Zr4MoIn3 [P4/mmm], neutral molybdenum-on-zirconium antisite defect (12-fold site), supercell of 32 atoms | DFT-r2SCAN | density of states within about 0.4 eV of the Fermi energy: 0.628 states/eV per atom
SrCu2O2 [I41/amd], B substituting for Cu, 25% B | DFT-HSE06 (remark: doubtful: the cell's symmetry or starting geometry may have kept it from a lower structure) | calculated largest Eg near the Fermi energy: 0.384 eV | calculated E_gap (HOMO-LUMO): 0.384 eV [experiment: undoped SrCu2O2 (I41/amd): band gap 3.34 eV (polycrystal, spectroscopic ellipsometry)]
Cd2ZnSe3 [P31m], Te substituting for Se (next to 3 Cd and 1 Zn), 1 in 18 | PET-OMat-S (machine-learned potential) | substitution energy: 0.56 eV
SrNiSn2Ge [I4mm], neutral Ge vacancy, 25-atom cell | HSE03 | density of states within about 0.4 eV of the Fermi energy: 0.323 states/eV per atom
Ir2Rh [P-3m1], (0001) face, film 13.2 angstroms in thickness | PET-OMAD-S (machine-learned potential) | surface energy: 2.59 J/m2
VCo5 [Cmmm], (010) surface, 10.5 Å film | DFT (LDA) (remark: doubtful) | WF: 4.93 eV
SrScSn [P4/nmm], (100) surface, 11.9 Å film | DFT-HSE06 (remark: doubtful: it includes the strain energy of another functional's geometry) | surface energy: 0.88 J/m2
Ba2PbPdO4 [I4/mmm] | MACE-MPA-0 (machine-learned potential) | cell volume per atom: 18.2 Å³/atom
δ′-niobium nitride [P63/mmc], cobalt at the niobium position, site fraction 1/24 | AM05 | density of states within about 0.4 eV of the Fermi energy: 0.291 states/eV per atom | near-EF spin polarization: -17.89 % | net spin magnetic moment per cell: 2.092 Bohr magnetons | largest local spin magnetic moment μ_spin: 1.772 Bohr magnetons
Mg2FeGa3 [P63/mmc] | DFT-r2SCAN (remark: doubtful) | cell volume per atom: 16.3 Å³/atom
Ti2OF5 [Imm2] | DFT-HSE06 (remark: doubtful: the cells may differ in a second way, such as a distortion that only some of them made, so their differences needn't come from the stated change) | density of states within about 0.4 eV of the Fermi energy: 0.165 states/eV per atom | largest local spin magnetic moment μ_spin: 0.380 Bohr magnetons
GeSiCSn [Pmm2] | PET-MAD-S 1.6 (machine-learned potential) | formation energy: 0.44 eV/atom